According to PBEsol, the lithium cadmium gallium telluride LiCd2GaTe4 (I-42m) has a theoretical band gap of 1.25 eV. At the PBEsol level, the indium gallium arsenide In5Ga3As8 (Pmm2) (Pmm2 order with 54% unlike pairs) shows a theoretical band gap of 0.00 eV. According to HSE06, the lithium lutetium iron oxide LiLu2FeO6 (R-3) (spins parallel) has a theoretical band gap of 2.44 eV. At the r2SCAN50 level, WO3 (P4/nmm) (+2.25% shear strain between [100] and [001]) shows a theoretical band gap of 4.72 eV. When WO3 (P21/c) is measured, the band gap is 2.8 eV (n-type). According to v2-sregTM, the chromium sulfide Cr2S3 (R-3c) has a theoretical band gap of 0.31 eV. When Cr2S3 (phase not stated) is measured, the band gap is 0.9 eV (n-type). At the TPSSh level, β-O3Te shows a theoretical band gap of 2.49 eV. In the lab, it shows a band gap of 3.1 eV (reanalysis of a published diffuse reflectance spectrum). According to HSEsol, GePd2SiV2 (Pmc2_1) has a theoretical band gap of 0.00 eV. At the rSCAN level, the sodium lithium tin chloride NaLiSn4Cl10 (I422) (at 6 GPa) shows a theoretical band gap of 2.96 eV. At the HSE03 level, the hafnium gallium oxide Hf4GaO8 (F-43m) (-1.5% biaxial strain in the (001) plane) shows a theoretical band gap of 0.00 eV. At the DD-RSH-CAM level, orthorhombic GeSe (+0.75% uniaxial strain along [010]) shows a theoretical band gap of 1.33 eV. In experiments on unstrained GeSe (Pnma), the band gap is 1.0 eV (single crystal, optical absorption). At the HSE06+D3 level, C6H9BrN2Se2 (C2/c) shows a theoretical band gap of 3.34 eV. According to HSE12s, intermetallic Sr2AgBi (P4/mmm) (started as P4/mmm (form 2)) has a theoretical band gap of 0.00 eV. According to WC, Zr2Ta3Cr (R-3m) (+2.4% uniaxial strain along [1-100], other dimensions held) has a theoretical band gap of 0.00 eV. At the optPBE-vdW level, Sc5Rh4Cu (P4/mmm) (+3% shear strain between [100] and [001]) shows a theoretical band gap of 0.00 eV. According to PBEsol+DMFT, intermetallic Mn2CoPd3 (Cmmm) has a theoretical band gap of 0.00 eV. At the r2SCAN+rVV10 level, the scandium cobalt gallium germanide Sc3CoGa3Ge2 (P-62m) (+0.75% uniaxial strain along [1-100]) shows a theoretical band gap of 0.00 eV. At the HSEsol level, intermetallic TaMoCo3Cu (R3m) shows a theoretical band gap of 0.00 eV. At the HSE12 level, intermetallic Re3Ir (Pm-3m) (-2% biaxial strain in the (001) plane) shows a theoretical band gap of 0.00 eV. According to PBEsol, the calcium gallium oxide CaGa4O7 (C2/c) (+4.5% shear strain between [100] and [010]) has a theoretical band gap of 2.65 eV. At the LDA level, C30H18 (C2/c) shows a theoretical band gap of 1.26 eV. According to HSE06, intermetallic Sc4IrCu3 (I4/mmm) (I4/mmm order with 50% unlike pairs) has a theoretical band gap of 0.00 eV. At the HSE06 level, AsO3Sc (R3m) shows a theoretical band gap of 5.69 eV. According to r2SCAN+SOC, Hf3Zr3GeSi2 (P-62m) has a theoretical band gap of 0.00 eV. At the HSE12 level, CsInTlBi (R3m) shows a theoretical band gap of 0.00 eV. At the rev-vdW-DF2 level, Ge2O6Pb3Zn (P4mm) shows a theoretical band gap of 1.11 eV. At the rVV10 level, tetragonal OPb (+1% uniaxial strain along [100]) shows a theoretical band gap of 1.19 eV. Measurements on unstrained OPb (α, P4/nmm) find a band gap of 1.96 eV (direct). At the LDA level, intermetallic Ta8Ru3Mg (P4/mmm) shows a theoretical band gap of 0.00 eV. According to HSE06, SnPt2S3Se3 (Cm) has a theoretical band gap of 0.66 eV. According to r2SCAN+rVV10, S2Se5TeZr4 (P3m1) (+0.75% biaxial strain in the (0001) plane) has a theoretical band gap of 0.00 eV. At the MGGAC level, the titanium tin platinum telluride TiSnPtTe6 (Cm) (-1.2% biaxial strain in the (010) plane) shows a theoretical band gap of 0.22 eV. At the HSE06 level, the lithium calcium silver phosphide Li2CaAg2P2 (R-3m) (-2.4% biaxial strain in the (10-10) plane, other dimensions held) shows a theoretical band gap of 0.00 eV. According to PBEsol, intermetallic Co3PtNi2 (P2/m) (+0.75% uniaxial strain along [010]) has a theoretical band gap of 0.00 eV.